First-principles data

Calculations on GaAlIn2SSe3 in #156 (ε = +1.6% along [1-100], all other strain components zero) with HSE06@PBE yield a calculated band gap of 1.18 eV.

With TPSS, we obtain for a sheet of SiPH6F (remark: doubtful) an ionization energy of 7.12 eV.

Calculations on WSSe in #164 with LDA yield a mean electron effective mass of 0.49 m_e.

Calculations on Mo3N2 in #160 with PET-OMat-S (machine-learned potential) yield an elastic constant C44 of 45.80 GPa, a Poisson's ratio (Hill average) of 0.395, a longitudinal speed of sound in a polycrystal of 6.451 km/s, a transverse speed of sound in a polycrystal of 2.693 km/s and an elastic Debye temperature of 404.2 K.

Calculations on Pt2Ge3 in Pnma (+2.4% uniaxial strain along [001], other dimensions held) with r2SCAN yield a density of states within about 0.4 eV of the Fermi level of 0.266 states/eV per atom, an energy relative to the unstrained cell of 7.436 meV/atom and a uniaxial stress, positive in tension of 5.726 GPa.

With PBE, we obtain for Zr2Sr2O3Se3 in #47 a formation energy of -2.15 eV/atom.

With SevenNet-l3i5 (machine-learned potential), we obtain for GaIn2BN4 in Cm (at 4 GPa) a volume of 12.0 Å³/atom.

Calculations on AuTh in #63 (+1% (001) biaxial strain) with r2SCAN yield a lattice constant a of 3.906 Å, a lattice constant b of 11.89 Å, a lattice constant c of 4.528 Å, a density of 13.55 g/cm³, a mean distance to the nearest neighbour of 3.010 Å and a shortest distance from Au to its first shell of neighbours of 2.914 Å.

With PET-OMAD-S (machine-learned potential), we obtain for scheelite-type zirconium(IV) silicate (-1% (100) biaxial strain) a volume of 9.7 Å³/atom. When unstrained ZrSiO4 (I41/a) is measured, the volume is 10.09 Å³/atom (diffraction).

Calculations on AlIn2P3 in #156 with PBEsol yield a hole mass (harmonic mean over directions) of 0.204 m_e, a shear modulus (Hill average) of 35.83 GPa, a Young's modulus (Hill average) of 92.28 GPa, an elastic constant C11 of 127.0 GPa and an elastic constant C12 of 48.50 GPa.

With LDA, we obtain for InRbS2 in #122 a hole mass (harmonic mean over directions) of 0.745 m_e.

Calculations on tetragonal perovskite barium metatitanate with PBEsol (remark: doubtful) yield a hole mass (harmonic mean over directions) of 1.214 m_e.

Calculations on M'-yttrium orthotantalate in #13 (+1% (010) biaxial strain) with PET-OMat-S (machine-learned potential) yield an energy relative to the unstrained cell of 2.540 meV/atom and a mean in-plane stress, positive in tension of 3.173 GPa.

With PBEsol, we obtain for a 2D sheet of TiHf2S6 an ionization energy of 6.10 eV.

With PBE, we obtain for BiLi2 in #227 a density of 5.795 g/cm³, a mean distance to the nearest neighbour of 2.989 Å, a lattice constant a of 7.994 Å and a mean distance from the Li site to its 6 nearest neighbours of 2.826 Å.

With SevenNet-l3i5 (machine-learned potential), we obtain for LaZnSbS in P4/nmm (remark: doubtful: it relaxed to a cell whose proportions differ from the given one's by over 8%) a bulk modulus of 53 GPa.

With PET-MAD-S 1.6 (machine-learned potential), we obtain for a 2D sheet of hafnium trisulphide a mean in-plane Young's modulus of the sheet of 92.55 N/m.

Calculations on LiAgF4 in P21/c (+1.5% uniaxial strain along [100]) with r2SCAN (remark: doubtful) yield a hole mass (harmonic mean over directions) of 4.547 m_e.

With PBE, we obtain for Zr2PbBaO6 in #25 a volume of 15.1 Å³/atom.

Calculations on Ge2SeSO6 in #6 with SevenNet-l3i5 (machine-learned potential) (remark: doubtful: it relaxed to a cell whose proportions differ from the given one's by over 8%) yield a volume of 19.6 Å³/atom.

Calculations on Ca2GaTaN4 in P4mm with PBEsol (remark: doubtful) yield a mean electron effective mass of 0.38 m_e.

Calculations on Ta2Si in I4/mcm with PET-OMat-S (machine-learned potential) yield a volume of 16.2 Å³/atom.

With SevenNet-l3i5 (machine-learned potential), we obtain for NiNd2O4 in #139 (at a pressure of 6 GPa) (remark: not the ground state) a volume of 12.7 Å³/atom. Measurements on NiNd2O4 (I4/mmm) at ambient pressure find a volume of 12.96 Å³/atom (diffraction).

With PBE+U, we obtain for MnTc2VO8 in Cmcm a lattice constant a of 5.829 Å, a lattice constant b of 13.69 Å and a lattice constant c of 6.570 Å.